DFT results

## Mg$_{12}$Sb$_{6}$ON$_{17}$(10$\bar{1}$) slab (P1, no. 1)
r2SCAN meta-GGA results
remark: may be polar
specific surface energy: 1.39 J/m2

## Ba$_{3}$Al$_{12}$S$_{20}$ (Pm, no. 6)
r2SCAN meta-GGA results
magnetization M: 0.00 μB per atom

## Ni2CuZn (Pmma)
r2SCAN meta-GGA results
bulk modulus B$_{0}$: 179 GPa

## Cs$_{4}$NaIn$_{2}$TaS$_{8}$ (P4$_{2}$/nmc, no. 137)
r2SCAN+rVV10 results
magnetization M: 0.00 μB per atom

## ScHf$_{6}$TiN$_{10}$ (Cm, no. 8)
r2SCAN meta-GGA results
formation enthalpy: -1.91 eV atom⁻¹

## YIrZn(011) slab (Cmcm, no. 63)
r2SCAN meta-GGA results
work function φ: 3.45 eV

## Na3ScF6 (R-3)
r2SCAN+rVV10 results
rigidity modulus: 19 GPa
tensile modulus: 51 GPa

## Mg$_{2}$IrGa (F$\bar{4}$3m, no. 216)
r2SCAN+rVV10 results
volume: 15.4 Å³ per atom

## CsRa$_{3}$TaO$_{6}$ (R$\bar{3}$c, no. 167)
r2SCAN meta-GGA results
mass per unit volume: 8.28 g/cm³
energy relative to competing phases: 33 meV/atom
cohesive energy per atom: 5.48 eV atom⁻¹

## delafossite cuprous ferrite
r2SCAN meta-GGA results
maximum local moment m$_{max}$: 3.86 Bohr magnetons
μ$_{0M}$: 0.00 T
lowest energy among non-FM spin configurations, referenced to FM: -34 meV per magnetic atom
experiment: ordered moment 4.4 μB (for Fe, by neutron diffraction), saturation moment per atom 1.25 μB (delafossite, rhombohedral, powder, in a saturating field, 8 K, pulsed-field magnetization)

## Nb$_{4}$AlC$_{3}$ MAX phase
r2SCAN meta-GGA results
mass per unit volume: 6.95 g/cm³
energy relative to competing phases: 12 meV/atom
cohesive energy per atom: 7.17 eV atom⁻¹
density of states at the Fermi level: 0.28 per eV per atom
experiment: density 6.98 g/cm³

## Zr$_{4}$SnC$_{3}$(10$\bar{1}$3) slab (P6$_{3}$/mmc, no. 194)
DFT (PBEsol) results
specific surface energy: 2.34 J/m2